Within GFN1-xTB (tight binding), Mo2TiS5Se (P3m1) (remark: doubtful: it relaxed to a cell whose proportions differ from the given one's by over 8%) is found to have an elastic constant C33 of 77.62 GPa, an elastic constant C44 of 6.37 GPa and a Poisson's ratio (Hill average) of 0.316.
Zn3STe2 (P-3m1) was studied in PET-OMAD-S (machine-learned potential), where its energy of formation equals -0.3 eV per atom.
CoPdPt2N (P4/mmm) was studied in OFR2, where its volume equals 13 Å³ per atom.
Within MACE-MPA-0 (machine-learned potential), Ba2MgIn3 (Cm) (at 2 GPa) is found to have a lowest optical phonon at the zone centre (negative if imaginary) of 58.07 cm⁻¹.
In the lab, AgInSe2 (I-42d) shows a band gap of 1.2 eV. Within HISS, chalcopyrite silver indium selenide is found to have a theoretical smallest direct gap of 1.307 eV.
HfSH2 (R3m) was studied in HSE06, where its volume equals 11 Å³ per atom.
Within WC, TiAg (Pmma) is found to have a theoretical band gap of 0.0 eV.
Sn2Ir2Cd (P-3m1) (biaxially strained by +3% in the (0001) plane, cell otherwise fixed) was studied in HISS, where its theoretical band gap equals 0.0 eV.
HfRe (Pm-3m) was studied in HSE06, where its density of states within about 0.2 eV of the Fermi level equals 0.644 states/eV per atom and its mean Fermi velocity equals 7.491 10⁵ m/s.
Within rev-vdW-DF2, BaSrMgAs2 (Cmc21) (remark: doubtful: it includes the strain energy of another functional's geometry) is found to have an energy of formation of -1.1 eV per atom.
As measured, InLaSe3 (hexagonal) has a density of 5.78 g/cm³ (directly measured density, not X-ray). Within PBEsol, InLaSe3 (P21/m) is found to have a density of 5.668 g/cm³, a mean distance to the nearest neighbour of 2.793 Å, a lattice constant a of 7.838 Å, a lattice constant b of 4.270 Å, a lattice constant c of 8.590 Å and a β of the conventional cell of 90.46 °.
CsRb3I8 (Cm) was studied in PBEsol, where its shear modulus (Hill average) equals 2.94 GPa, its Young's modulus (Hill average) equals 7.92 GPa, its Poisson's ratio (Hill average) equals 0.345, its longitudinal speed of sound in a polycrystal equals 1.798 km/s and its transverse speed of sound in a polycrystal equals 0.874 km/s.
CsCO3 (R-3c) was studied in PBEsol, where its energy of formation equals -1.4 eV per atom.
Within HSE06, Zn2PtRhTi2 (P-6m2) is found to have an elastic constant C33 of 293.4 GPa, an elastic constant C44 of 23.19 GPa, a Poisson's ratio (Hill average) of 0.383, a longitudinal speed of sound in a polycrystal of 4.797 km/s, a transverse speed of sound in a polycrystal of 2.087 km/s and an elastic Debye temperature of 287.1 K.
Within r2SCAN, AlAgPd2 (P4/mmm) is found to have a resistivity from phonons at 300 K (in the basal plane) of 5.181 μΩ cm, a resistivity from phonons at 300 K (along c) of 3.655 μΩ cm, an electron-phonon coupling constant λ of 0.185 and an electrons' mean free path at 300 K of 26.11 nm.
Within LDA, Tl2Au4SbBi (Fmmm) is found to have a theoretical band gap of 0.0 eV.
Experiment gives unstrained ZrGeO4 (I41/amd) a = 6.694, c = 6.265 Å (powder, X-ray diffraction). Within r2SCAN, zirconium germanate (I41/amd) (-1% isotropic strain within the (001) plane) is found to have a lattice constant a of 6.645 Å, a lattice constant c of 6.319 Å, a density of 5.424 g/cm³, a mean distance to the nearest neighbour of 1.800 Å, a shortest distance from Ge to its first shell of neighbours of 1.739 Å and a longest distance from Ge to its first shell of neighbours of 1.739 Å.
Within PBEsol, CuPd3 (Pm-3m) is found to have a density of states within about 0.2 eV of the Fermi level of 0.997 states/eV per atom, a shear modulus (Hill average) of 63.79 GPa, a Young's modulus (Hill average) of 172.6 GPa, an elastic constant C11 of 244.8 GPa, an elastic constant C12 of 170.9 GPa and an elastic constant C44 of 91.90 GPa.
Experiment gives Li2O (Fm-3m) a static permittivity of 8.06 (by infrared reflectivity, on a single crystal). anticotunnite lithium oxide (ε_[010] = +0.5%, uniaxial) was studied in r2SCAN, where its static permittivity equals 13.
Al3Ru2 (I4/mmm) (-3% isotropic strain within the (110) plane) was studied in revTPSS, where its volume equals 13 Å³ per atom.
InGaSSe (R3m) was studied in rev-vdW-DF2, where its lowest optical phonon at the zone centre (negative if imaginary) equals 51.15 cm⁻¹.
ordered Ge0.625Si0.375 (Cm) (+2% isotropic strain within the (010) plane) was studied in PBEsol, where its energy relative to the unstrained cell equals 9.363 meV/atom and its mean in-plane stress, positive in tension equals 3.375 GPa.
Within HSE06, PtTe2 (P-3m1) (+2.25% shear strain between [1-100] and [11-20]) is found to have a density of states within about 0.2 eV of the Fermi level of 0.310 states/eV per atom, a mean Fermi velocity of 5.410 10⁵ m/s, an energy relative to the unstrained cell of 2.249 meV/atom and a shear stress of 1.271 GPa.
Within rSCAN, cadmium orthosilicate (C2/m) (remark: doubtful: it includes the strain energy of another functional's geometry) is found to have an energy of formation of -1.8 eV per atom.